Computed values

KCrPO4 (Pmn21) by r2SCAN+U (remark: the magnetic order is undecided) => largest atomic magnetic moment 3.13 μB, saturation magnetic polarisation J<sub>s</sub> 0.44 T, ferromagnetic stabilization energy relative to the lowest competing magnetic order 0.0 meV per magnetic atom
Ta<sub>2</sub>ZrNiO<sub>8</sub> (P2, no. 3) by PBE => largest atomic magnetic moment 1.57 μB, saturation magnetic polarisation J<sub>s</sub> 0.00 T, ferromagnetic stabilization energy relative to the lowest competing magnetic order -6 meV per magnetic atom
TaSiO<sub>4</sub> (I4<sub>1</sub>/amd, no. 141) by r2SCAN => largest atomic magnetic moment 0.47 μB, saturation magnetic polarisation J<sub>s</sub> 0.00 T, ferromagnetic stabilization energy relative to the lowest competing magnetic order -13 meV per magnetic atom
Rh<sub>3</sub>TaB (Pm-3m, no. 221) by r2SCAN => largest atomic magnetic moment 0.40 μB, saturation magnetic polarisation J<sub>s</sub> 0.00 T, magnitude of the spin polarization at the Fermi level 0.0 %, ferromagnetic stabilization energy relative to the lowest competing magnetic order -4.2 meV per magnetic atom
FeMnSe<sub>2</sub> (P4<sub>2</sub>/nmc, no. 137) by r2SCAN+rVV10 (remark: the magnetic order is undecided) => largest atomic magnetic moment 3.95 μB, saturation magnetic polarisation J<sub>s</sub> 0.00 T, ferromagnetic stabilization energy relative to the lowest competing magnetic order -350 meV per magnetic atom
Al<sub>7</sub>Zn<sub>8</sub>Mo<sub>3</sub>V<sub>2</sub> (I4/mmm, no. 139) by r2SCAN => largest atomic magnetic moment 0.40 μB, saturation magnetic polarisation J<sub>s</sub> 0.02 T, magnitude of the spin polarization at the Fermi level 31 %, ferromagnetic stabilization energy relative to the lowest competing magnetic order 0.0 meV per magnetic atom
FeAsO<sub>4</sub> (C222<sub>1</sub>, no. 20) by r2SCAN+U => largest atomic magnetic moment 3.84 μB, saturation magnetic polarisation J<sub>s</sub> 0.00 T, ferromagnetic stabilization energy relative to the lowest competing magnetic order -16 meV per magnetic atom [measured: FeAsO4 (P21/c): ordered moment 4.01 μB (for Fe, 4.2 K, time-of-flight neutron powder diffraction)]
MnCoRhSi (F-43m) by r2SCAN => largest atomic magnetic moment 3.46 μB, saturation magnetic polarisation J<sub>s</sub> 1.20 T, magnitude of the spin polarization at the Fermi level 96 %, ferromagnetic stabilization energy relative to the lowest competing magnetic order 203 meV per magnetic atom
Ni<sub>2</sub>TeO<sub>6</sub> (P312, no. 149) by r2SCAN+U (remark: the magnetic order is undecided) => largest atomic magnetic moment 1.72 μB, saturation magnetic polarisation J<sub>s</sub> 0.25 T, ferromagnetic stabilization energy relative to the lowest competing magnetic order 0.0 meV per magnetic atom
GdAgNa<sub>2</sub>Br<sub>6</sub> (C2, no. 5) by r2SCAN+rVV10 (remark: the magnetic order is undecided) => largest atomic magnetic moment 6.97 μB, saturation magnetic polarisation J<sub>s</sub> 0.28 T, ferromagnetic stabilization energy relative to the lowest competing magnetic order 0.0 meV per magnetic atom
thortveitite-type Mn<sub>2</sub>P<sub>2</sub>O<sub>7</sub> by r2SCAN+U => largest atomic magnetic moment 4.26 μB, saturation magnetic polarisation J<sub>s</sub> 0.00 T, ferromagnetic stabilization energy relative to the lowest competing magnetic order -2 meV per magnetic atom
CsNaCoI4 (I-4) by r2SCAN+rVV10 => largest atomic magnetic moment 2.47 μB, saturation magnetic polarisation J<sub>s</sub> 0.12 T, ferromagnetic stabilization energy relative to the lowest competing magnetic order 1 meV per magnetic atom
MoVO<sub>5</sub> (P4/nmm, no. 129) by r2SCAN+U => largest atomic magnetic moment 0.66 μB, saturation magnetic polarisation J<sub>s</sub> 0.00 T, ferromagnetic stabilization energy relative to the lowest competing magnetic order -23 meV per magnetic atom [measured: MoVO5 (P4/n): ordered moment 0.41 μB (for V, 2 K, neutron powder diffraction)]
Ni<sub>2</sub>KO<sub>4</sub> (R-3m, no. 166) by r2SCAN (remark: the magnetic order is undecided) => largest atomic magnetic moment 1.60 μB, saturation magnetic polarisation J<sub>s</sub> 0.00 T, ferromagnetic stabilization energy relative to the lowest competing magnetic order -3.8 meV per magnetic atom
MnClF (Pmn21) by r2SCAN => largest atomic magnetic moment 4.21 μB, saturation magnetic polarisation J<sub>s</sub> 0.00 T, ferromagnetic stabilization energy relative to the lowest competing magnetic order -31 meV per magnetic atom
NiSrO<sub>3</sub> (Pm-3m, no. 221) by r2SCAN => largest atomic magnetic moment 0.82 μB, saturation magnetic polarisation J<sub>s</sub> 0.25 T, magnitude of the spin polarization at the Fermi level 76 %, ferromagnetic stabilization energy relative to the lowest competing magnetic order 38 meV per magnetic atom
TbFe3(BO3)4 (R32) by r2SCAN+U (remark: 4f moments left out) => largest atomic magnetic moment 4.04 μB, saturation magnetic polarisation J<sub>s</sub> 0.00 T, ferromagnetic stabilization energy relative to the lowest competing magnetic order -23 meV per magnetic atom
CoTaP (Pnma, no. 62) by r2SCAN => largest atomic magnetic moment 0.71 μB, saturation magnetic polarisation J<sub>s</sub> 0.23 T, magnitude of the spin polarization at the Fermi level 12 %, ferromagnetic stabilization energy relative to the lowest competing magnetic order 19 meV per magnetic atom
YbNa<sub>3</sub>F<sub>6</sub> (R-3, no. 148) by r2SCAN => largest atomic magnetic moment 0.96 μB, saturation magnetic polarisation J<sub>s</sub> 0.08 T, ferromagnetic stabilization energy relative to the lowest competing magnetic order 0.0 meV per magnetic atom
VTiI<sub>6</sub> (P-31m, no. 162) by r2SCAN+rVV10 => largest atomic magnetic moment 2.35 μB, saturation magnetic polarisation J<sub>s</sub> 0.00 T, ferromagnetic stabilization energy relative to the lowest competing magnetic order -45 meV per magnetic atom
CrLu<sub>3</sub>O<sub>6</sub> (Ia-3, no. 206) by r2SCAN+U (remark: the magnetic order is undecided) => largest atomic magnetic moment 2.54 μB, saturation magnetic polarisation J<sub>s</sub> 0.27 T, ferromagnetic stabilization energy relative to the lowest competing magnetic order 0.0 meV per magnetic atom
PdFeOCl<sub>3</sub> (P2<sub>1</sub>/m, no. 11) by r2SCAN+U+rVV10 => largest atomic magnetic moment 3.88 μB, saturation magnetic polarisation J<sub>s</sub> 0.00 T, ferromagnetic stabilization energy relative to the lowest competing magnetic order -116 meV per magnetic atom
TaMnO<sub>3</sub>F (Cc, no. 9) by r2SCAN+U => largest atomic magnetic moment 4.11 μB, saturation magnetic polarisation J<sub>s</sub> 0.00 T, ferromagnetic stabilization energy relative to the lowest competing magnetic order -13 meV per magnetic atom
Co<sub>12</sub>CaB<sub>6</sub> (R-3m, no. 166) by r2SCAN => largest atomic magnetic moment 1.38 μB, saturation magnetic polarisation J<sub>s</sub> 0.65 T, magnitude of the spin polarization at the Fermi level 22 %, ferromagnetic stabilization energy relative to the lowest competing magnetic order 23 meV per magnetic atom
KOs(PO4)2 (C2/m) by r2SCAN => largest atomic magnetic moment 1.30 μB, saturation magnetic polarisation J<sub>s</sub> 0.00 T, ferromagnetic stabilization energy relative to the lowest competing magnetic order -66.8 meV per magnetic atom
FeCsO<sub>2</sub> (P4<sub>1</sub>2<sub>1</sub>2, no. 92) by r2SCAN+U => largest atomic magnetic moment 3.67 μB, saturation magnetic polarisation J<sub>s</sub> 0.00 T, ferromagnetic stabilization energy relative to the lowest competing magnetic order -355 meV per magnetic atom [measured: FeCsO2 (Pbca): ordered moment 3.9 μB (for Fe, neutron powder diffraction)]
FeRbSe<sub>2</sub> (I-4m2, no. 119) by r2SCAN+rVV10 => largest atomic magnetic moment 3.47 μB, saturation magnetic polarisation J<sub>s</sub> 0.00 T, ferromagnetic stabilization energy relative to the lowest competing magnetic order -425 meV per magnetic atom [measured: FeRbSe2 (C2/c): ordered moment 2.66 μB (powder, for Fe, neutron diffraction)]
VRh<sub>2</sub>CrO<sub>6</sub> (R3, no. 146) by r2SCAN+U => largest atomic magnetic moment 2.43 μB, saturation magnetic polarisation J<sub>s</sub> 0.57 T, ferromagnetic stabilization energy relative to the lowest competing magnetic order 5 meV per magnetic atom
Nb<sub>3</sub>NaSe<sub>6</sub> (P6<sub>3</sub>22, no. 182) by r2SCAN+rVV10 => largest atomic magnetic moment 0.33 μB, saturation magnetic polarisation J<sub>s</sub> 0.00 T, magnitude of the spin polarization at the Fermi level 0.0 %, ferromagnetic stabilization energy relative to the lowest competing magnetic order -6 meV per magnetic atom
FeMnMgF<sub>6</sub> (C2/m, no. 12) by r2SCAN+U => largest atomic magnetic moment 4.26 μB, saturation magnetic polarisation J<sub>s</sub> 0.54 T, ferromagnetic stabilization energy relative to the lowest competing magnetic order -11 meV per magnetic atom
CoCsO<sub>2</sub> (Pnma, no. 62) by r2SCAN+U => largest atomic magnetic moment 2.71 μB, saturation magnetic polarisation J<sub>s</sub> 0.00 T, ferromagnetic stabilization energy relative to the lowest competing magnetic order -356 meV per magnetic atom [measured: CoCsO2 (Cmce): ordered moment 2.628 μB (for Co, 300 K, neutron powder diffraction)]
NpCs<sub>2</sub>F<sub>6</sub> (P-3m1, no. 164) by r2SCAN => largest atomic magnetic moment 2.57 μB, saturation magnetic polarisation J<sub>s</sub> 0.00 T